{"compound": "Ce3AlN", "space_group": "Pm-3m", "method": "GGA-PBEsol", "atomic volume [Å³/atom]": 22.0}
{"compound": "D019 Fe3Ga", "space_group": "#194", "system": "uniaxially strained by +0.8% along [0001]", "method": "HSE", "net magnetic moment μ [μB per atom]": 2.17}
{"compound": "cubic Fr2I6Mn", "space_group": "#225", "method": "GGA-PBEsol", "ΔEf [eV atom⁻¹]": -1.05}
{"compound": "Na2Li2Cl3Br", "space_group": "P4/mmm", "method": "r²SCAN+D3(BJ)", "remark": "doubtful: the cell and its end members may not have kept one structure", "mixing energy relative to Li4Cl3Br and Na4Cl3Br in the Pm-3m structure [meV/atom]": 26.34}
{"compound": "cubic PbPdTi6", "space_group": "#200", "method": "r²SCAN", "atomic volume [Å³/atom]": 17.2}
{"compound": "trigonal BeCdS4Zn2", "space_group": "#156", "system": "under +2.25% shear between [1-100] and [0001]", "method": "GGA-PBEsol", "softest optical mode frequency at q = 0 (negative if unstable) [cm⁻¹]": 42.84, "average high-frequency dielectric constant": 5.970, "isotropically averaged refractive index n(λ → ∞)": 2.443}
{"compound": "monoclinic AlAsGaN", "space_group": "#9", "method": "GGA-PBEsol", "remark": "doubtful", "static εr": 14.6}
{"compound": "cubic Al3GaN4", "space_group": "#215", "method": "LAK", "atomic volume [Å³/atom]": 10.8}
{"compound": "cubic FeV4W3", "space_group": "#229", "method": "r²SCAN", "softest optical mode frequency at q = 0 (negative if unstable) [cm⁻¹]": 140.8}
{"compound": "cubic BeCd3S4", "space_group": "#215", "method": "SevenNet-0 (machine-learned potential)", "atomic volume [Å³/atom]": 22.6}
{"compound": "Hf2SnS4TeSe", "space_group": "Cm", "method": "rVV10", "atomic volume [Å³/atom]": 26.0}
{"compound": "trigonal Au3FrS2", "space_group": "#164", "method": "GGA-PBEsol", "Debye temperature from elastic wave velocities [K]": 85.48}
{"compound": "rhombohedral BHfNNb", "space_group": "#160", "method": "DFT-LDA", "D(E) averaged from about 0.2 eV below to about 0.2 eV above EF [states/eV per atom]": 0.371, "Fermi velocity averaged over the Fermi surface [10⁵ m/s]": 5.445, "Drude plasma energy ħω_p averaged over directions [eV]": 5.252, "intraband plasma energy for polarisation parallel to the basal plane [eV]": 5.193, "c-axis unscreened plasma energy [eV]": 5.370, "direction-averaged ρλ [10⁻¹⁶ Ω m²]": 10.43}
{"compound": "cubic titanium monocarbide", "experimental value": "volume 10.13 Å³/atom (diffraction)", "method": "PET-OMAD-S (machine-learned potential)", "atomic volume [Å³/atom]": 9.9}
{"compound": "tetragonal AlCuIn4Te8", "space_group": "#111", "method": "r²SCAN", "softest optical mode frequency at q = 0 (negative if unstable) [cm⁻¹]": 36.43}
{"compound": "rhombohedral Cd4Hg3S6Se", "space_group": "#160", "method": "PET-MAD-S 1.6+D3(BJ) (machine-learned potential)", "softest optical mode frequency at q = 0 (negative if unstable) [cm⁻¹]": 14.20}